Calculated properties

Calculations on trigonal LuScN$_{2}$ (P3m1, trigonal) with r2SCAN yield an enthalpy of formation of -2.12 eV per atom. With HSE12, we obtain for triclinic Lu$_{3}$AgO$_{6}$ (P$\bar{1}$, triclinic) a theoretical E$_{g}$^dir of 3.191 eV, a Hill shear modulus of 77.61 GPa, a modulus of elasticity (Hill average) of 201.1 GPa, a Poisson's ratio from the Hill-averaged bulk and shear moduli of 0.295, an aggregate compressional wave velocity V$_{P}$ of 5.316 km/s and an aggregate shear-wave velocity V$_{S}$ of 2.865 km/s. Calculations on rhombohedral TiNBr (R$\bar{3}$m, rhombohedral) (uniaxial [11$\bar{2}$0] strain of -2%) with rVV10 yield a cell volume per atom of 16.4 Å³ per atom. Experiment gives unstrained TiNBr (Pmmn) a volume of 18.26 Å³/atom (diffraction). With PBEsol+SOC, we obtain for cubic CoPdSi (F$\bar{4}$3m, cubic) (keeping the IrPdSi lattice) a magnetic moment of 0.04 μB/atom. Calculations on rhombohedral Ga$_{4}$Al$_{3}$PAs$_{6}$ (R3m, rhombohedral) with PBEsol (remark: without LO-TO splitting) yield a top zone-centre optical mode of 403 cm⁻¹. With PBEsol, we obtain for InSb (P42/mnm) a cell volume per atom of 36.7 Å³ per atom. In experiments on InSb (F-43m), the volume is 34.12 Å³/atom (diffraction). With PBEsol, we obtain for cubic CuNbF$_{6}$ (Fm$\bar{3}$m, cubic) a min. optical phonon freq. at Γ (imag. as negative) of -66.05 cm⁻¹ and a linear birefringence (e-ray index minus o-ray index) of 0.000. Calculations on trigonal Sn$_{3}$Ge$_{4}$C (P3m1, trigonal) (at 6 GPa) with r2SCAN (remark: without LO-TO splitting) yield a top zone-centre optical mode of 611 cm⁻¹. Calculations on Be5STe4 (R3m) (+1% biaxial strain in the (10-10) plane) with HSEsol yield a theoretical E$_{g}$^dir of 2.568 eV. With vdW-DF-cx, we obtain for tetragonal LiIn$_{2}$AsS$_{2}$ (I$\bar{4}$m2, tetragonal) a theoretical band-gap energy of 0.63 eV. With PBEsol, we obtain for tetragonal Ru$_{4}$GeSi (P4/mmm, tetragonal) (remark: without LO-TO splitting) a top zone-centre optical mode of 402 cm⁻¹. Calculations on tetragonal Pt$_{5}$Au (P4/mmm, tetragonal) with BEEF-vdW (remark: without LO-TO splitting) yield a top zone-centre optical mode of 169 cm⁻¹. Calculations on tetragonal MgCuTeF (P4/nmm, tetragonal) with LDA yield a cell volume per atom of 15.9 Å³ per atom. Calculations on L10 CoPt (P4/mmm) (-2.4% uniaxial strain along [110]) with BEEF-vdW (remark: without LO-TO splitting) yield a top zone-centre optical mode of 207 cm⁻¹. With optB88-vdW, we obtain for tetragonal Ba$_{2}$Ag$_{2}$SeTeF$_{2}$ (P4mm, tetragonal) a theoretical E$_{g}$^dir of 1.252 eV. With PET-MAD-S 1.6+D3(BJ) (machine-learned potential), we obtain for triclinic HfS$_{2}$Cl$_{2}$ (P$\bar{1}$, triclinic) a cell volume per atom of 23.3 Å³ per atom. Calculations on rhombohedral YInH$_{6}$ (R$\bar{3}$m, rhombohedral) with PET-MAD-S 1.6 (machine-learned potential) yield a min. optical phonon freq. at Γ (imag. as negative) of -375.5 cm⁻¹. With HSE06, we obtain for tetragonal Co$_{4}$NiPd$_{3}$Si$_{4}$ (I$\bar{4}$2m, tetragonal) (keeping the Pt$_{4}$NiPd$_{3}$Si$_{4}$ lattice) a theoretical band-gap energy of 0.00 eV. With PBEsol+SOC, we obtain for CuO (Pca21) (on the lattice of SnO) a theoretical band-gap energy of 0.00 eV. Calculations on tetragonal Au$_{2}$AgZn (P4/mmm, tetragonal) with LDA yield a cell volume per atom of 15.7 Å³ per atom. With HSE06+D3(BJ), we obtain for orthorhombic As$_{2}$S$_{3}$ (Pmn2$_{1}$, orthorhombic) a cell volume per atom of 24.5 Å³ per atom. In the lab, As2S3 (P21/c) shows a volume of 23.14 Å³/atom (diffraction). With r²SCAN+D3(BJ), we obtain for trigonal ReMoS$_{3}$Te (P3m1, trigonal) a D(E) averaged from about 0.2 eV below to about 0.2 eV above E$_{F}$ of 0.392 states/eV per atom. Calculations on monoclinic Co$_{2}$CdGe$_{2}$ (C2/m, monoclinic) with r2SCAN yield a cell volume per atom of 14.8 Å³ per atom. Calculations on cubic Hf$_{3}$RuCN$_{3}$ (Pm$\bar{3}$m, cubic) with HSE06 yield a cell volume per atom of 11.4 Å³ per atom.